Simulation summary

formula	space group	system	theory	theoretical energy band gap [eV]	measured
cadmium magnesium calcium selenide Cd₂MgCaSe₄	P2/m, monoclinic	-	WC	0.3	-
titanium indium carbide Ti₃InC	Cmmm, orthorhombic	-	HSEsol+SOC	0.0	-
intermetallic Zr₂Mo	C2/m, monoclinic	on the lattice of Ti2Mo	HSE06	0.0	-
In₆NbSbTe₄	C2/m, monoclinic	-	HSE06	0.0	-
intermetallic Al₄PtNi	Cmmm, orthorhombic	-	PBEsol	0.0	-
GePbSi3C4Sn	P1	-	HSE06	1.5	-
Ti4Fe	I4/m	at 6 GPa	AM05	0.0	-
strontium calcium zinc arsenide SrCaZnAs₂	Cmc2₁, orthorhombic	+0.8% biaxial strain in the (100) plane	PBEsol	0.7	-
Sr2AuP	R-3m	-	r2SCAN+D3(BJ)	0.6	-
intermetallic AgCuIn₂Bi₂	F222, orthorhombic	-	PBEsol	0.0	-
K2N3Br	P4/mbm	-	HSE06	5.0	-
TlInCd2F4Cl2	I4mm	at 1 GPa	DD-r2SCANH	3.7	-
ZnTiO3	P-1	+2% biaxial strain in the (001) plane	HSEsol	4.9	unstrained ZnTiO3 (R-3): band gap = 3.06 eV
lutetium copper oxide LuCu₂O₄	I4₁/a, tetragonal	-	HSE06	0.0	-
cesium selenide Cs₂Se	Fm3̄m, cubic	-	WC	1.9	-
Pt2Mo-type VNi₂	Immm, orthorhombic	-1.6% biaxial strain in the (010) plane	HSE06	0.0	-
A15 Mo₃Al	Pm3̄n, cubic	-	HISS	0.0	band gap = 0 eV (a metal, no gap)
intermetallic IrPtSn₄	P4/mmm, tetragonal	+1.6% biaxial strain in the (001) plane	LDA	0.0	-
Li2TeIBr5	Cm	+2% uniaxial strain along [100]	ωB97X	6.6	-
ZrSi₂Ge	I4/mmm, tetragonal	-	LDA	0.0	-
zinc zirconium fluoride ZnZrF₆	R3̄, rhombohedral	+0.8% uniaxial strain along [0001]	ωB97X	13.6	-
cesium tungsten bromide CsWBr₆	R3̄m, rhombohedral	+3% biaxial strain in the (0001) plane	HSE06	0.0	-
intermetallic NbNi₂	Immm, orthorhombic	+2.4% biaxial strain in the (001) plane	r2SCAN+rVV10	0.0	-
intermetallic ScTiAl₄	F4̄3m, cubic	-	HSE06	0.0	-
indium scandium oxide In₃ScO₆	R3̄, rhombohedral	on the lattice of Y3ScO6	HSE06	2.8	-
intermetallic ScPdCu₄	F4̄3m, cubic	-	HSEsol	0.0	-
rubidium lutetium selenide RbLuSe₂	R3̄m, rhombohedral	on the lattice of RbLaSe2	r2SCANh	3.3	-
CdMgZn₃STe₄	Cm, monoclinic	-	LDA	0.9	-
Na₃In₃SeS₅	P31m, trigonal	at 0.5 GPa	evGW0@r2SCAN	3.2	-
ScInAl2N4	I-4	-	DD-r2SCANH	4.2	-
lithium thallium zirconium fluoride LiTlZrF₆	P312, trigonal	+3% biaxial strain in the (0001) plane, other dimensions held	BEEF-vdW	5.7	-
rock-salt PbSe	Fm3̄m, cubic	-	DD-r2SCANH+SOC	0.2	band gap = 0.27 eV (powder, diffuse reflectance)